Calculated properties

formula; space group; system; theory; volume [Å³/atom]; measured
Co3NiSi8; I4/mmm; +2.25% biaxial strain in the (001) plane; revTPSS; 13; -
ZrSiO4; Cm; -; MACE-MPA-0 (machine-learned potential); 24; ZrSiO4 (I41/amd): volume = 10.97 Å³/atom (diffraction)
ZnCdSn4O6; Cm; +0.75% biaxial strain in the (010) plane; DFT-PBE; 18; -
InAlP2; R3m; -2.4% uniaxial strain along [11-20]; DFT (LDA); 22; -